Simulation summary

Within r2SCAN meta-GGA, Ag1 La1 Sb2 in P4/nmm is found to have a heat of formation of -0.85 eV per atom.
Within r2SCAN meta-GGA, AcAgH3 in Pm-3m is found to have a maximum magnetic moment on an individual atom of 0.15 μB, a μ$_{0M}$ of 0.12 T and a magnitude of the spin polarization at the Fermi level of 18 %.
Within r2SCAN meta-GGA, YZr2 in P6/mmm is found to have a calculated band-gap energy of 0.00 eV.
Cl3 Nb1 Te1 in C2 was studied in HSE06 hybrid DFT, where its calculated minimum direct energy gap equals 1.87 eV.
Within r2SCAN+rVV10, averaged at 300 K, potassium tantalate in Pm$\bar{3}$m is found to have a mean hole effective mass m$_h$* of 1.995 m_e.
Within r2SCAN+rVV10, LiSmSe2 in P3m1 (remark: 4f moments left out) is found to have a total magnetic moment per atom of 0.00 Bohr magnetons per atom.
Cd1 In1 Rh2 in R$\bar{3}$m was studied in r2SCAN meta-GGA, where its average volume per atom equals 16.3 Å³/atom.
Within r2SCAN meta-GGA, PdV2O6 in P-1 is found to have a static ε$_r$ of 19.0.
Within r2SCAN+rVV10, thallium chloride in Cmmm is found to have an average volume per atom of 30.2 Å³/atom. When TlCl (Pm-3m) is measured, the volume is 29.68 Å³/atom (diffraction).
Li2 N1 Pt1 in P6/mmm was studied in r2SCAN+rVV10, where its total magnetic moment per atom equals 0.00 Bohr magnetons per atom.
Within HSE06+D3, ordered In$_{0.5}$Al$_{0.5}$Te in I4/mcm is found to have a calculated band-gap energy of 0.00 eV.
As4 Cd1 Pd3 Sr3 in Pmmm was studied in r2SCAN meta-GGA, where its spectral width of the hyperbolic region equals 0.00 eV, its CIELAB chroma C*$_{ab}$ equals 2, its L* equals 70, its a* equals -1, its CIELAB b* equals -2 and its minimum ħω_p over polarizations equals 3.04 eV.